{"formula": "wurtzite gallium mononitride", "case": "-1% uniaxial strain along [0001]", "measured": "unstrained GaN (wurtzite, P63mc): band gap = 3.44 eV (300 K)", "xc": "r2SCANh", "calculated bandgap energy [eV]": 3.13}
{"formula": "3C-carborundum", "case": "at 5 GPa", "measured": "SiC (beta, F-43m) at ambient pressure: band gap = 2.4 eV", "xc": "PW91", "calculated bandgap energy [eV]": 1.57}
{"formula": "rock-salt calcium monoselenide", "sg": "Fm3̄m", "measured": "band gap = 3.85 eV (NaCl type, single crystal, 2 K, indirect, X conduction band to Γ valence band)", "xc": "HSE06 hybrid DFT", "calculated bandgap energy [eV]": 2.96}
{"formula": "delta-Al3Ni2", "sg": "P-3m1", "case": "at 2 GPa", "xc": "DFT (PBEsol)", "calculated bandgap energy [eV]": 0.00}
{"formula": "CsO₃Cl", "sg": "R3m", "xc": "GW (G0W0 from PBE)", "remark": "doubtful: the step to a band edge, which was taken from another method's bands, may not hold here", "calculated bandgap energy [eV]": 8.75}
{"formula": "zinc-blende aluminum monophosphide", "sg": "F4̄3m", "case": "-1% uniaxial strain along [111]", "measured": "unstrained AlP (zincblende, F-43m): band gap = 2.45 eV (298 K, indirect)", "xc": "GW (G0W0 from PBE)", "calculated bandgap energy [eV]": 2.26}
{"formula": "Na4I3F", "sg": "Pm-3m", "xc": "HSE06@PBE", "calculated bandgap energy [eV]": 4.98}
{"formula": "rock-salt calcium monosulfide", "measured": "band gap = 4.4 eV", "xc": "GW (G0W0 from PBE)", "calculated bandgap energy [eV]": 4.04}
{"formula": "HfSiC₂", "sg": "R3m", "xc": "GW (G0W0 from PBE)", "calculated bandgap energy [eV]": 1.72}
{"formula": "Ba2CuO2Cl", "sg": "R-3m", "case": "+1.5% uniaxial strain along [0001], other dimensions held", "xc": "GLLB-SC", "calculated bandgap energy [eV]": 5.03}
{"formula": "trimagnesium diantimonide (Mg₃Sb₂)", "sg": "P3̄m1", "measured": "band gap = 0.82 eV (α, 298 K)", "xc": "GW (G0W0 from PBE)", "calculated bandgap energy [eV]": 0.52}
{"formula": "w-aluminium nitride", "case": "-1.5% uniaxial strain along [1-100]", "measured": "unstrained AlN (2H, P63mc): band gap = 6.2 eV (direct)", "xc": "HSE06@PBE", "calculated bandgap energy [eV]": 5.65}
{"formula": "Pb₃STe₂", "sg": "P3̄m1", "xc": "PBE0", "calculated bandgap energy [eV]": 1.33}
{"formula": "defect chalcopyrite CdAl2Se4", "sg": "I-4", "measured": "band gap = 3.08 eV (13 K, optical energy gap)", "xc": "PBE0@PBE", "calculated bandgap energy [eV]": 3.70}
{"formula": "rock-salt lanthanum monophosphide", "sg": "Fm3̄m", "xc": "r2SCAN meta-GGA", "remark": "doubtful: the gap is so narrow that the bands may be crossed or inverted", "calculated bandgap energy [eV]": 0.11}
{"formula": "wurtzite SiGe", "sg": "P6₃mc", "measured": "Si0.5Ge0.5 (alloy, amorphous): optical gap = 1.45 eV (film, hydrogenated a-Si,Ge:H, about 50 at.% Ge, glow discharge, Tauc plot)", "xc": "HSE06 hybrid DFT", "calculated bandgap energy [eV]": 1.00}
{"formula": "ScInN₂", "sg": "R3̄m", "xc": "GW (G0W0 from PBE)", "calculated bandgap energy [eV]": 3.00}
{"formula": "rock-salt magnesium monoxide", "measured": "band gap = 8.0 eV (probably optical gap)", "xc": "GW (G0W0 from PBEsol)", "calculated bandgap energy [eV]": 7.18}
{"formula": "FeSi-type RuSi", "sg": "P213", "measured": "band gap = 0.31 eV (activated resistivity)", "xc": "HSEsol", "calculated bandgap energy [eV]": 0.76}
{"formula": "Ga₃NP₂", "sg": "P3m1", "xc": "HSE06 hybrid DFT", "calculated bandgap energy [eV]": 0.00}
{"formula": "rhombohedral germanium(II) telluride", "case": "-0.75% biaxial strain in the (0001) plane", "measured": "unstrained GeTe (R3m): optical gap = 0.8 eV (crystalline, approximate absorption edge, probably Burstein-shifted above the true gap)", "xc": "PBE0@PBE", "calculated bandgap energy [eV]": 1.21}
{"formula": "zinc-blende aluminium arsenide", "case": "-0.8% uniaxial strain along [001]", "measured": "unstrained AlAs (F-43m): band gap = 2.17 eV (300 K, indirect)", "xc": "GW (G0W0 from PBE)", "calculated bandgap energy [eV]": 1.95}
{"formula": "B2 IrAl", "sg": "Pm-3m", "case": "-0.5% biaxial strain in the (001) plane", "xc": "r2SCAN meta-GGA", "calculated bandgap energy [eV]": 0.00}
{"formula": "BeZnSe₂", "sg": "R3m", "case": "+1% biaxial strain in the (0001) plane", "xc": "HSE06@PBE", "calculated bandgap energy [eV]": 3.37}
{"formula": "AgCd", "sg": "Pm3̄m", "case": "at 6 GPa", "measured": "AgCd (Pm-3m) at ambient pressure: band gap = 0 eV (metallic, no gap)", "xc": "DFT (PBEsol)", "calculated bandgap energy [eV]": 0.00}
{"formula": "Al₂AsP", "sg": "P4̄m2", "xc": "GW (G0W0 from PBE)", "calculated bandgap energy [eV]": 1.83}
{"formula": "C54-titanium disilicide", "case": "-0.75% uniaxial strain along [010]", "measured": "unstrained TiSi2 (Fddd): band gap = 0 eV (a metal, no gap)", "xc": "DFT-LDA", "calculated bandgap energy [eV]": 0.00}
{"formula": "zinc-blende boron monophosphide", "sg": "F4̄3m", "measured": "band gap = 2.0 eV (298 K)", "xc": "HSE06 hybrid DFT", "calculated bandgap energy [eV]": 1.98}
{"formula": "YGaN2", "sg": "P3m1", "case": "-1.5% biaxial strain in the (11-20) plane", "xc": "HSE06@PBE", "calculated bandgap energy [eV]": 1.92}
{"formula": "zinc-blende beryllium telluride", "measured": "band gap = 2.8 eV (indirect)", "xc": "DFT-LDA", "calculated bandgap energy [eV]": 3.01}
{"formula": "KTlO₂", "sg": "R3̄m", "xc": "PBE0@PBE", "calculated bandgap energy [eV]": 2.75}
{"formula": "GaAl₂PAs₂", "sg": "Cm", "xc": "DFT (PBEsol)", "calculated bandgap energy [eV]": 1.31}